1. NaYSiSe4 (space group Ama2): DFT (r2SCAN) density 4.20 g/cm³, energy above competing phases 50 meV/atom, cohesive energy 4.17 eV/atom
2. SmNbO4 (space group C2/c): DFT (r2SCAN) density 6.55 g/cm³, energy above competing phases -123 meV/atom
3. BaPdP (space group P21/c, no. 14), (100) surface plane: DFT (r2SCAN) ionization energy 1.08 eV
4. AlN: AlN with 3 N, 1 Sc and 1 Si added, and 2 Al removed, in charge state +1, structure 7fcc37: PBEsol energy from the start -0.53 eV
5. CsLaSeS (space group P3m1, no. 156): r²SCAN+rVV10 density 4.65 g/cm³, energy above competing phases 48 meV/atom, cohesive energy 4.79 eV/atom
6. Si: silicon with 2 P added and 3 Si removed, structure 936be2: PBEsol energy from the start 1.14 eV
7. PbHfO3 (space group Pbam): hybrid DFT (HSE06) calculated least direct gap 3.82 eV; vs lab value: band gap = 3.4 eV (perovskite, optical measurement)
8. Ti3Ge3Sb2S (space group P4/nmm, no. 129): DFT (r2SCAN) volume 17.8 Å³ per atom